* YGa2N3 (P-3m1): DFT-PBE D_calc 6.552 g/cc, mean NN distance 2.226 Å, a 3.218 Å, lattice parameter c 7.642 Å, mean bond length between the Ga site and its 6 nearest neighbours 2.210 Å
* LiNbO3-type magnesium metasilicate, +2.4% biaxial strain in the (0001) plane: DFT-PBE average volume per atom 9 Å³/atom; vs experiment: unstrained MgSiO3 (Pbca): volume = 10.42 Å³/atom (diffraction)
* 2H-CuGaO2 (P63/mmc): PBE+U (remark: doubtful: it includes the strain energy of another functional's geometry) energy relative to the Cmmm phase (form 1) -215.3 meV atom⁻¹
* Y2ScAlN4 (R-3m): MACE-MPA-0 (machine-learned potential) heat of formation -1.5 eV atom⁻¹
* Ge3Si7 (Imm2), +1.5% biaxial strain in the (001) plane: Tersoff (force field) E_strained − E_unstrained 4.208 meV atom⁻¹, average in-plane normal stress (+ tensile, − compressive) 2.135 GPa
* arsenic triiodide (AsI3) (R-3, rhombohedral), -0.8% uniaxial strain along [1-100]: r²SCAN+D3(BJ) average volume per atom 38 Å³/atom; vs experiment: unstrained AsI3 (R-3): volume = 40.19 Å³/atom (diffraction)
* bismuth niobate (BiNbO4) (Cmmm, orthorhombic): SevenNet-0 (machine-learned potential) min. optical phonon freq. at Γ (imag. as negative) -127.7 cm⁻¹
* SrAl2Ge2 (P-3m1, trigonal), on the lattice of SrAl2Si2: PW91 N(E) within ~0.2 eV of E_F 0.106 states/eV per atom
* rubidium aluminate (RbAlO2) (Fd-3m, cubic), +2.4% biaxial strain in the (001) plane: RPBE average volume per atom 18 Å³/atom; vs experiment: unstrained RbAlO2 (Fd-3m): volume = 15.47 Å³/atom (diffraction)
* InScO3 (C2/m), +2% biaxial strain in the (010) plane: PET-OMAD-S (machine-learned potential) E_strained − E_unstrained 8.568 meV atom⁻¹, average in-plane normal stress (+ tensile, − compressive) 5.387 GPa
* ReMn5Pt2 (Amm2), -1.6% uniaxial strain along [001]: DFT-PBEsol longest Pt bond length in the first coordination shell 2.662 Å, avg. transverse strain ε_T 0.419 %
* SbB5N6 (Amm2, orthorhombic), on the lattice of AlB5N6: GFN1-xTB (tight binding) (remark: doubtful: it relaxed to a cell whose proportions differ from the given one's by over 8%) calculated bandgap energy 0.0 eV
* TaWMoS6, two-dimensional (2D) nanosheet, -1.2% biaxial strain in its plane: rev-vdW-DF2 work function Φ 5.9 eV
* Ga4Sb3As (Cm, monoclinic), -1% biaxial strain in the (001) plane: BLYP+D3 E_strained − E_unstrained 1.764 meV atom⁻¹, average in-plane normal stress (+ tensile, − compressive) -0.975 GPa
* Ta3W2C5 (I4/mmm, tetragonal), at 4 GPa: PET-OMAD-S (machine-learned potential) average volume per atom 11 Å³/atom
* calcium magnesium silicide (CaMgSi) (P4/nmm, tetragonal), on the lattice of BaMgSi: DFT-PBEsol mean NN distance 3.045 Å, mean bond length between the Ca site and its 9 nearest neighbours 3.424 Å
* Hf3NbFe8 (P3m1, trigonal), spins ferromagnetic: DFT (r2SCAN) average volume per atom 14 Å³/atom
* InGaSe2 (P-6m2), on the lattice of InGaS2: PBE+D3(BJ) mean NN distance 2.507 Å, mean bond length between the Se site and its 3 nearest neighbours 2.518 Å
* AlNbC2 (R-3m): DFT-PBE heat of formation -0.1 eV atom⁻¹
* TaV2RuCN3 (P3m1, trigonal): PET-OMAD-S (machine-learned potential) incompressibility 308 GPa
* SiO2 (P6422), -2.4% biaxial strain in the (0001) plane, other dimensions held: r²SCAN+rVV10 (remark: doubtful) hole effective mass m_h* harmonically averaged over directions 2.233 m_e
* cesium strontium chloride (CsSrCl3) (P1, triclinic): revPBE+D3(BJ) (remark: doubtful) hole effective mass m_h* harmonically averaged over directions 2.344 m_e
* mohite (dicopper tin trisulfide), -1% biaxial strain in the (001) plane: PET-MAD-S 1.6 (machine-learned potential) average volume per atom 20 Å³/atom; vs experiment: unstrained Cu2SnS3 (Cc): volume = 20.11 Å³/atom (diffraction)
* Ba3Hf3Al2As2 (P-4m2, tetragonal): DFT-PBE average volume per atom 37 Å³/atom